First-principles data

Within HSE12, BSiGeP (Cc, no. 9) is found to have a theoretical band gap of 1.24 eV.

Within HSEsol, zinc blende ZnSe (+4.5% uniaxial strain along [110]) is found to have a theoretical band gap of 2.08 eV. When unstrained ZnSe (F-43m) is measured, the band gap is 2.82 eV.

Within DD-PBE0, ordered HfS1.5Se0.5 (Pm, no. 6) is found to have a theoretical band gap of 1.51 eV.

calcium gallate (Fd-3m, no. 227) was studied in hybrid DFT (HSE06), where its theoretical band gap equals 4.55 eV.

ordered Ba0.25Sr0.75Al2 (P3m1, no. 156) was studied in hybrid DFT (HSE06), where its theoretical band gap equals 0.00 eV.

Within GW (G0W0@HSE06), SrTiSi2O7 (Cmcm, no. 63) (+1.5% uniaxial strain along [001], other dimensions held) is found to have a theoretical band gap of 7.28 eV.

Within HSE06+D3(BJ), In3GaSe4 (R3m) (+1.5% biaxial strain in the (0001) plane) is found to have a theoretical band gap of 0.79 eV.

TiVMoCo (Imm2, no. 44) was studied in hybrid DFT (HSE06), where its theoretical band gap equals 0.00 eV.

chalcopyrite magnesium silicon phosphide (I-42d, no. 122) (at 1.5 GPa) was studied in hybrid DFT (HSE06), where its theoretical band gap equals 1.95 eV. Measurements on MgSiP2 (chalcopyrite, I-42d) at ambient pressure find a band gap of 2.34 eV (UV-vis-NIR transmittance).

Within DFT (PBEsol), GeSiC (Cm, no. 8) is found to have a theoretical band gap of 0.00 eV.

InAl6P6As (R3m, no. 160) was studied in revPBE0, where its theoretical band gap equals 2.57 eV.

La3Tl3S3TeSe2 (Cm, no. 8) was studied in evGW@r2SCAN, where its theoretical band gap equals 3.21 eV.